{"formula": "zirconium tungsten nitride (ZrWN2)", "sg": "P4/mmm, No. 123", "xc": "LDA", "computed band gap E_g [eV]": 0.00}
{"formula": "intermetallic AlCu", "sg": "P4/mmm, No. 123", "xc": "PET-OMat-S (machine-learned potential)", "cell volume per atom [A^3/atom]": 13.8, "experimental value": "AlCu (C2/m): volume 14.03 Å³/atom (diffraction)"}
{"formula": "terbium neodymium nickel carbide (TbNdNi2C8)", "sg": "I4/mmm, No. 139", "xc": "PBE", "cell volume per atom [A^3/atom]": 9.4}
{"formula": "magnesium zinc oxide (Mg5ZnO6)", "sg": "Cmmm, No. 65", "case": "at 4 GPa", "xc": "PBEsol", "hole effective mass (harmonic mean over directions) [m₀]": 0.809}
{"formula": "titanium niobium nitride (TiNbN2)", "sg": "P-6m2, No. 187", "case": "at 4 GPa", "xc": "rSCAN", "density of electronic states g(E) within roughly 0.2 eV on either side of the Fermi level [states/eV per atom]": 0.451, "mean carrier speed at the Fermi energy [10⁵ m/s]": 3.687}
{"formula": "GeBi4Te7", "sg": "P-3m1", "case": "+3.6% uniaxial strain along [11-20], other dimensions held", "xc": "GFN1-xTB (tight binding)", "E(ε) − E(0) [meV atom⁻¹]": 8.664, "longitudinal stress in uniaxial tension (+) or compression (−) [GPa]": 2.496}
{"formula": "ZnGeN2 (zinc germanium nitride)", "sg": "P-6m2, No. 187", "xc": "vdW-DF-cx", "cell volume per atom [A^3/atom]": 13.0, "experimental value": "ZnGeN2 (Pna21): volume 11.40 Å³/atom (diffraction)"}
{"formula": "h-boron nitride", "case": "+0.75% biaxial strain in the (0001) plane", "xc": "LDA", "cell volume per atom [A^3/atom]": 8.7, "experimental value": "unstrained BN (P63/mmc): volume 9.04 Å³/atom (diffraction)"}
{"formula": "Nb2O5", "sg": "I4/mmm", "xc": "HSEsol", "computed minimum direct energy gap [eV]": 2.299, "experimental value": "Nb2O5 (orthorhombic, Pbam): band gap 3.5 eV"}
{"formula": "intermetallic FeAg", "sg": "P4/mmm, No. 123", "xc": "MACE-MPA-0 (machine-learned potential)", "bulk modulus [GPa]": 131}
{"formula": "CdO", "sg": "Fm-3m", "xc": "LDA", "modulus of rigidity (Hill average) [GPa]": 51.20, "Young's modulus (Voigt–Reuss–Hill average) [GPa]": 139.1, "elastic constant C11 [GPa]": 240.2, "elastic constant C12 [GPa]": 124.6, "elastic constant C44 [GPa]": 47.21, "Poisson's ratio (Hill)": 0.358}
{"formula": "strontium platinum arsenide (SrPt2As2)", "sg": "P4/nmm, No. 129", "xc": "PBE", "remark": "doubtful: it includes the strain energy of another functional's geometry", "ΔE_f [eV per atom]": -0.71}
{"formula": "sodium thallium iron fluoride (Na2TlFeF6)", "sg": "P21/c, No. 14", "xc": "PBE+U", "ΔE_f [eV per atom]": -2.70}
{"formula": "barium strontium ruthenium oxide (BaSrRu2O6)", "sg": "Imm2, No. 44", "case": "-1% biaxial strain in the (001) plane", "xc": "SevenNet-l3i5 (machine-learned potential)", "E(ε) − E(0) [meV atom⁻¹]": 2.007, "mean in-plane stress (negative in compression) [GPa]": -2.456}
{"formula": "Zn2SSe", "sg": "P3m1", "xc": "PBE", "computed band gap E_g [eV]": 1.41}
{"formula": "MoPt", "sg": "P-6m2", "case": "-3% biaxial strain in the (0001) plane, other dimensions held", "xc": "PBEsol", "remark": "doubtful: differences from other cells or methods may come from unequal k-meshes, smearings or other settings", "lowest q = 0 optical phonon frequency ν_opt (minus sign if imaginary) [1/cm]": 158.4}